First-principles data

## Al2PAs (R3m), (11-20) surface, 9.9 Å film
LDA results
remark: doubtful: it includes the strain energy of another functional's geometry
surface energy σ: 0.97 J m-2

## wurtzite gallium(III) arsenide, (112̄0)-oriented surface, 12.2 Å thick film
LDA results
ionisation energy: 5.22 eV
lab value: GaAs (phase not stated): ionisation energy 5.47 eV (photothreshold)

## CdHgZn₃S₅ (R3m), (112̄0)-oriented surface, 7.8 Å thick film
PBEsol results
nearest-neighbor distance averaged over all atoms: 2.316 Å
slab thickness between the outermost nuclei: 6.759 Å
minimum distance between any two atoms: 2.242 Å

## Sn₂GeSe₆ (P3̄1m)
HSE06@PBE results
computed lowest direct bandgap: 1.362 eV

## tellurium monoiodide, Se replacing I (2-fold site) in a sheet, 1 of 16 replaced
PBE+D3(BJ) results
remark: doubtful
net magnetic moment of the simulation cell (spin only): 0.498 μ_B
largest local magnetic moment (spin contribution): 0.050 μ_B

## PdNiGeSi (P21/m), neutral Ge vacancy, 32-atom cell, from the pure elements
PBE results
remark: doubtful: it includes the strain energy of another functional's geometry
E_form: 1.10 eV

## Cd6Te2S3Se (Cm)
vdW-DF results
direction-averaged hole mass mh (harmonic mean): 0.193 m_e
ΔH_mix relative to Cd₆S₅Se (Cm) and Cd₆Te₅Se (Cm): 19.00 meV/atom

## zinc-blende gallium antimonide (F4̄3m), (110)-oriented surface, 11.0 Å thick film
PBE results
ionisation energy: 4.52 eV
lab value: ionisation energy 4.91 eV ((110) face)

## zirconium monosulfide, slab model of the (110) surface, roughly 8 Å in thickness, outermost S sites occupied by P
PBEsol results
computed energy band gap: 0.00 eV

## W₂Mo₃ (C2/m), (100)-oriented surface, 19.2 Å thick film
PBEsol results
average DOS within approximately ±0.2 eV of the Fermi level: 0.683 states/eV per atom

## PtPdSi2 (Pmc21), (010) surface, 6.1 Å film
rev-vdW-DF2 results
average DOS within approximately ±0.2 eV of the Fermi level: 0.490 states/eV per atom

## Fe₈PbSbAs₂ (I4mm)
MACE-MPA-0 (machine-learned potential) results
ΔHf: 0.14 eV/atom

## CdZnNbVO₇ (P1)
PBE0 results
computed energy band gap: 5.13 eV

## TiV₃CoPd₃Si₄ (Pm)
PBEsol results
computed energy band gap: 0.00 eV

## beta-GaAlO₃, (100)-oriented surface, 11.8 Å thick film
PBE results
surface energy σ: 0.63 J m-2

## Cr₅Te₈ (C2/m), Mn replacing Cr (7-fold site), 1 of 10 replaced
LDA results
remark: doubtful
average DOS within approximately ±0.4 eV of the Fermi level: 0.554 states/eV per atom